DFT results

Compound; Space group; Case; Method; Remark; net spin moment [μB per atom]; observed
sodium chromium selenide (NaCrSe₂); R3̄m; -; PBEsol; -; 0.75; saturation moment per atom = 0.75 μB (single crystal, in a saturating field, 2 K, SQUID magnetometry)
Cu₃SrGe₄O₁₂; Im3̄; +1% isotropic strain within the (001) plane; HSE06; -; 0.15; -
UNi4In; F-43m; -; PBEsol+U; -; 0.04; -
Sr2MnO3; C2/c; -2% biaxial strain in the (001) plane; PBEsol; not the ground state; 0.83; -
FeCaSi₂O₆; C2/c; FM ordering; HSE06; -; 0.40; -
iron silicide (Fe₅Si); P3̄m1; (0001) biaxial strain, ε∥ = +1%, ε⊥ = 0; WC; -; 1.61; -
Cu2FeAl; Fm-3m; -; PBEsol; not the ground state; 0.66; -
LaMnSiN; P4/nmm; -3.6% uniaxial strain along [001], other dimensions held; PBEsol; -; 0.29; -
NiPd₂ intermetallic; C2/m; under 16 GPa pressure; r2SCAN; -; 0.52; -
USn intermetallic; Pm3̄m; -; PBEsol+SOC; -; 1.44; -
AlB2-type plutonium diboride; -; -; v2-sregTM; not the ground state; 1.26; -
Cr2OSBr2; Pmmn; at 1.5 GPa; TM; -; 1.00; -
Co₂PdNi₄ intermetallic; I4mm; -; rMS-RPBEl; -; 0.96; -
MnAg₆Pt₂ intermetallic; Immm; FM ordering; r2SCAN; -; 0.51; -
V₅B₂C₂; P6₃/mmc; -; PBE; -; 0.00; -
MnS₆F₂; C2/m; (010) biaxial strain, ε∥ = -3.6%, ε⊥ = 0; HSE06; -; 0.56; -